First-principles data

Ca2Se4TeZn3 (space group R3m)
functional: PET-MAD-S 1.6 (machine-learned potential)
average volume per atom: 28.5 Å³ per atom

o-HfO2 (space group Pca2_1), under an applied pressure of 2.5 GPa
functional: DFT-r2SCAN
average volume per atom: 10.9 Å³ per atom
measured: HfO2 (P21/c) at ambient pressure: volume = 11.53 Å³/atom (diffraction)

Au3SnSr2 (space group R-3m)
functional: r2SCAN+D3(BJ)-ATM+SOC
average volume per atom: 23.5 Å³ per atom

Al2InN3 (space group P-3m1), under an applied pressure of 3 GPa
functional: DFT-PBEsol
average volume per atom: 9.6 Å³ per atom

GaMg4Pd (space group I422)
functional: rMS-RPBEl
average volume per atom: 19.7 Å³ per atom

Hf2S3Se3Sn (space group P3m1)
functional: r2SCAN+D3(BJ)
average volume per atom: 23.9 Å³ per atom

ordered In0.75Al0.25Sb0.625As0.375 (space group Cm)
functional: DFT-PBEsol
average volume per atom: 30.6 Å³ per atom

SnPb3S3Se (space group Pmmm)
functional: DFT-HSE06
average volume per atom: 26.8 Å³ per atom

CuRhYZn (space group F-43m)
functional: DFT-r2SCAN
average volume per atom: 16.6 Å³ per atom

AlGaNP (space group Cc)
functional: DFT-PBEsol
average volume per atom: 14.9 Å³ per atom

Ca3Cd2Cu2As4 (space group P-3m1), -0.75% biaxial strain in the (11-20) plane
functional: HISS
average volume per atom: 21.6 Å³ per atom

SiO2 (space group C2)
functional: DFT-HSE06
average volume per atom: 15.5 Å³ per atom
measured: SiO2 (P3121): volume = 12.58 Å³/atom (diffraction)

ZrHfNiSi3 (space group Amm2)
functional: DFT (LDA)
average volume per atom: 15.6 Å³ per atom

ordered In0.75Ga0.25Sb0.25As0.75 (space group Amm2), +1.2% (100) biaxial strain
functional: DFT-r2SCAN
average volume per atom: 29.1 Å³ per atom

Cl6Li2Re (space group R-3)
functional: rVV10
average volume per atom: 21.4 Å³ per atom

CSi6Sn (space group P3m1), under an applied pressure of 15 GPa
functional: DFT-HSE06
average volume per atom: 16.8 Å³ per atom

Hf2PtV3 (space group R-3m)
functional: HSEsol+SOC
average volume per atom: 15.7 Å³ per atom

Li2NaS9 (space group Imm2)
functional: DFT-r2SCAN
average volume per atom: 21.0 Å³ per atom

hexagonal PdTe, -1.5% axial strain in the [0001] direction
functional: DFT-PBEsol
average volume per atom: 20.9 Å³ per atom
measured: unstrained PdTe (P63/mmc): volume = 21.17 Å³/atom (diffraction)

CuGaRhTi (space group F-43m)
functional: DFT-HSE06
average volume per atom: 13.8 Å³ per atom

ordered CsLiSe0.5Te0.5 (space group P4mm)
functional: vdW-DF
average volume per atom: 33.9 Å³ per atom

Ni2Ta (space group Immm)
functional: DFT (LDA)
average volume per atom: 12.4 Å³ per atom
measured: Ni2Ta (I4/mmm): volume = 13.23 Å³/atom (diffraction)

ordered Sr0.5Ca0.5CuGa (space group P-3m1)
functional: r2SCAN+D3(BJ)+SOC
average volume per atom: 21.4 Å³ per atom

fluorite-type CoSi2 (space group Fm-3m)
functional: OFR2
average volume per atom: 12.5 Å³ per atom
measured: volume = 12.87 Å³/atom (diffraction)